First-principles data

compound; space group; case; functional; remark; result; measured
NaLiNb2O6; R3; -; PBEsol0; -; "calculated largest gap near E_F 6.326 eV; calculated highest occupied to lowest unoccupied eigenvalue gap 6.326 eV"; -
TiZrHf2O8; I-42m; neutral Zr-on-Hf antisite defect (ZrHf), calculated in a cell of 24 atoms; GGA-PBE; -; "calculated largest gap near E_F 3.388 eV; calculated highest occupied to lowest unoccupied eigenvalue gap 3.388 eV"; -
KBr; R-3m; Te dopant on a Br site (TeBr), 1-in-16 doping, with -2.4% equibiaxial strain parallel to (111); TPSS; -; "calculated largest gap near E_F 3.374 eV; calculated highest occupied to lowest unoccupied eigenvalue gap 0.000 eV"; undoped KBr (phase not stated): band gap = 7.4 eV (from Wannier series limit, n=1 and 2 lines, optical exciton series)
rutile GeO2; P42/mnm; -; PBE0@PBE; -; "calculated largest gap near E_F 4.312 eV; calculated highest occupied to lowest unoccupied eigenvalue gap 4.312 eV"; band gap = 4.68 eV (rutile, 10 K, optical absorption)
In2Ga3AsN4; P1; -; PBE0; -; "calculated largest gap near E_F 1.859 eV; calculated highest occupied to lowest unoccupied eigenvalue gap 1.859 eV"; -
Al3ScN4; Pm-3m; neutral vacancy on the N sublattice (VN) (next to 4 Al and 2 Sc), calculated in a cell of 32 atoms; GGA-PBE; doubtful: the moment doesn't fit the electron count, so bands are partly filled on this k-mesh; "calculated largest gap near E_F 1.393 eV; calculated highest occupied to lowest unoccupied eigenvalue gap 0.000 eV"; -
LaBi2CuSe5; P3m1; Sb dopant on a Se site (SbSe) (site 5 of 5), 1 out of 20; HSEsol; -; "calculated largest gap near E_F 0.453 eV; calculated highest occupied to lowest unoccupied eigenvalue gap 0.000 eV"; -
GaAl5In3N9; Cm; dopants close together; HSE06@PBE; -; "calculated largest gap near E_F 1.583 eV; calculated highest occupied to lowest unoccupied eigenvalue gap 1.583 eV"; -
alpha-FeBiO3; -; -; HSEsol; -; "calculated largest gap near E_F 3.325 eV; calculated highest occupied to lowest unoccupied eigenvalue gap 3.325 eV; largest local spin magnetic moment μ_spin 4.118 μ_B"; ordered moment = 3.9 μB (for Fe, give or take 0.2, including the spin that spreads onto neighbouring oxygen, at 5 K, by inelastic neutron scattering, on a single crystal)
Ta2Sr2O7; Fd-3m; neutral vacancy on the Sr sublattice (VSr), calculated in a cell of 44 atoms; GGA-PBEsol; -; "calculated largest gap near E_F 2.422 eV; calculated highest occupied to lowest unoccupied eigenvalue gap 0.000 eV"; undoped Ta2Sr2O7 (Cmcm): band gap = 4.6 eV (powder)
SnGe3SSe3; Pm; -; PBE0; -; "calculated largest gap near E_F 2.047 eV; calculated highest occupied to lowest unoccupied eigenvalue gap 2.047 eV"; -
Li2ClBr; P3m1; neutral Li interstitial (Li_i), calculated in a cell of 36 atoms; r²SCAN; -; "calculated largest gap near E_F 5.723 eV; calculated highest occupied to lowest unoccupied eigenvalue gap 0.000 eV"; -